Calculated properties

compound; space group; case; theory; remark; net magnetic moment μ [μB per atom]; measured
GdVO4; P4/nbm; -; optB86b-vdW+U; -; 1.17; -
VPtSSe3; Pm; -; DFT-r2SCAN; -; 0.17; -
MnNi5; P-6m2; -; DFT-r2SCAN; -; 1.19; -
ordered EuFe2As0.5P1.5; Amm2; same cell size and shape as Eu2Pd4AsP3; DFT-HSE06; -; 2.58; -
NiRhF6; R-3; biaxially strained by +2.4% in the (0001) plane, cell otherwise fixed; MS0; -; 0.38; -
ordered MgMnS1.5Se0.5; R3m; -; r2SCAN+rVV10; not the ground state; 1.25; -
Au8Mn3Cu; C2/m; -; DFT-HSE06; -; 1.12; -
Hf3Ru2Fe; P4/mmm; -; DFT-r2SCAN; -; 0.05; -
TiWS2Te2; P-6m2; -2% uniaxial strain along [11-20]; HSEsol; doubtful: the cells may be in different spin or electronic states, so their differences needn't come from the stated change; 0.02; -
MnFeCoNi; I-4m2; -; DFT-r2SCAN; doubtful: it relaxed to a cell whose proportions differ from the given one's by over 8%; 2.25; MnFeCoNi (fcc, Fm-3m): saturation moment per atom 0.19 μB (as-cast, not at 0 K)
MgTaCo2; P4/mmm; +0.8% (001) biaxial strain; DFT-r2SCAN; -; 0.33; -
MoCu3; Pm-3m; on the lattice of MoZn3; AM05; -; 0.38; -
CoPt; Pmma; -; PBEsol+SOC; -; 1.13; CoPt (P4/mmm): net moment 1.2 μB/atom
Ru2NiPtO8; Immm; -; DFT-PBEsol; -; 0.11; -
CaMnF6; R-3m; same cell size and shape as SrMnF6; r2SCAN+rVV10; -; 0.38; -
CuMnAs; P4/nmm; -; BLYP; not the ground state; 0.89; -
Mn2HgSeTe2; Cm; -; DFT-PBEsol; not the ground state; 1.64; -
FeIr3; P4/mmm; +0.75% (001) biaxial strain; DFT (LDA); -; 0.00; -
CrPt2Ni2; C2/m; same cell size and shape as WPt2Ni2; DFT (LDA); -; 0.11; -
CaMnSi2O6; R-3; -3% uniaxial deformation along [11-20], cell otherwise fixed; DFT (LDA); -; 0.50; -
AcCuTeO6; P312; +1.2% shear strain between [11-20] and [0001]; DFT-PBEsol; -; 0.22; -
ErMnCo4; F-43m; -; DFT-r2SCAN; -; 2.18; -
CaNi4O8; R-3m; biaxially strained by +1.5% in the (0001) plane, cell otherwise fixed; DFT-HSE06; -; 0.15; -
PtNi; R-3m; -; GAM; -; 0.54; PtNi (disordered, Fm-3m): saturation moment per atom 0.25 μB (disordered, vibrating sample magnetometer)